Computed values

crystal, space group, system, theory, result, expt.
PbHg2ZnTe4, #25, -, DFT-PBEsol, density 6.964 g/cc; mean NN distance 2.762 angstrom; a-axis length 4.537 angstrom; length of lattice vector b 9.741 angstrom; lattice parameter c 6.389 angstrom; mean bond length between the Pb site and its 4 nearest neighbours 3.103 angstrom, -
Y2CuO4, #139, -, DFT-PBEsol, density 5.997 g/cc; mean NN distance 2.092 angstrom; a-axis length 3.826 angstrom; lattice parameter c 11.55 angstrom; mean bond length between the Y site and its 4 nearest neighbours 2.226 angstrom, "a = 3.86, c = 11.72 Å (powder, X-ray diffraction)"
cubic PbTiO3, -, -, DFT-PBEsol, density 8.332 g/cc; mean NN distance 2.124 angstrom; a-axis length 3.923 angstrom; mean bond length between the Ti site and its 6 nearest neighbours 1.962 angstrom, "a = 3.964 Å (cubic perovskite, cubic phase); PbTiO3 (tetragonal, P4mm): density 7.95 g/cm³ (single crystal, 293 K)"
LaGa2, #191, -, DFT-PBEsol, density 6.619 g/cc; mean NN distance 2.755 angstrom; a-axis length 4.296 angstrom; lattice parameter c 4.369 angstrom; mean bond length between the Ga site and its 3 nearest neighbours 2.480 angstrom, "a = 4.313, c = 4.415 Å (diffraction)"
rutile MgF2, -, -, DFT-PBE, density 3.031 g/cc; mean NN distance 2.017 angstrom; a-axis length 4.698 angstrom; lattice parameter c 3.093 angstrom; mean bond length between the Mg site and its 6 nearest neighbours 2.021 angstrom, "density 3.18 g/cm³ (sellaite), a = 4.623, c = 3.052 Å (tetragonal, 298 K)"
Y4AgHg2Cd, #166, -, DFT-r2SCAN, density 8.076 g/cc; mean NN distance 3.157 angstrom; a-axis length 5.219 angstrom; lattice parameter c 25.55 angstrom; mean bond length between the Cd site and its 14 nearest neighbours 3.409 angstrom, -
ZrSiO4, #166, -, DFT-PBEsol, density 5.417 g/cc; mean NN distance 1.952 angstrom; a-axis length 3.537 angstrom; lattice parameter c 15.56 angstrom; mean bond length between the Si site and its 8 nearest neighbours 2.020 angstrom, "ZrSiO4 (zircon, I41/amd): density 4.669 g/cm³ (at STP)"
WAsI, #187, -, rev-vdW-DF2, density 9.961 g/cc; mean NN distance 2.689 angstrom; a-axis length 3.389 angstrom; lattice parameter c 12.93 angstrom; mean bond length between the As site and its 3 nearest neighbours 2.565 angstrom, -
Mn6PbGe, #187, -, DFT-PBEsol, density 9.864 g/cc; mean NN distance 2.497 angstrom; a-axis length 5.309 angstrom; lattice parameter c 4.203 angstrom; mean bond length between the Mn site and its 12 nearest neighbours 2.619 angstrom, -
Ag2AlGaS4, I-4, -, DFT-r2SCAN, density 4.290 g/cc; mean NN distance 2.336 angstrom; a-axis length 5.738 angstrom; lattice parameter c 10.36 angstrom; mean bond length between the S site and its 4 nearest neighbours 2.415 angstrom, -
NbFeCoSi, #216, [110] axis strained uniaxially by -1.5%, DFT-PBEsol, density 8.059 g/cc; mean NN distance 2.490 angstrom; minimum first-shell coordination distance d_min of Fe 2.490 angstrom; longest Fe–neighbour distance in the first coordination sphere 2.527 angstrom; average transverse strain 0.539 %, -
LaSn2, Cmce, -, DFT-PBEsol, density 7.327 g/cc; mean NN distance 3.145 angstrom; a-axis length 6.383 angstrom; length of lattice vector b 6.489 angstrom; lattice parameter c 16.47 angstrom; Sn-site bond distance averaged over the first neighbor shell 3.345 angstrom, -